DFT results

1. Ti4W5 [P-3m1, #164]: DFT-HSE06 volume per atom 16.0 Å³/atom
2. In4PAsSb2 [Pmm2, #25], +0.5% biaxial strain parallel to (001): optPBE-vdW volume per atom 32.7 Å³/atom
3. NbIrSi [F-43m, #216]: DFT-r2SCAN volume per atom 17.3 Å³/atom; vs expt.: NbIrSi (Pnma): volume = 14.76 Å³/atom (diffraction)
4. Fe6AlGaSi4 [I4/mmm]: HSEsol volume per atom 10.2 Å³/atom
5. CsKPdGe2 [P-6m2, #187]: DFT-PBEsol volume per atom 41.1 Å³/atom
6. W2CGe [R3m]: SevenNet-0 (machine-learned potential) volume per atom 13.2 Å³/atom
7. C3Si4Ge7 [R3m, #160]: PET-MAD-S 1.6 (machine-learned potential) volume per atom 17.2 Å³/atom
8. Sr2CaPbS4 [P2/m, #10]: DFT (LDA) volume per atom 24.9 Å³/atom
9. Ni2TaAl3 [Cmmm, #65]: HISS volume per atom 13.5 Å³/atom
10. CrFe2ScN [P4/mmm, #123]: DFT-PBEsol volume per atom 11.0 Å³/atom
11. chalcopyrite CdGeAs2 [I-42d, #122], +3% uniaxial deformation along [110]: DFT (LDA) volume per atom 24.6 Å³/atom
12. NbRhCu4 [F-43m, #216], at p = 3 GPa: DFT-HSE06 volume per atom 12.6 Å³/atom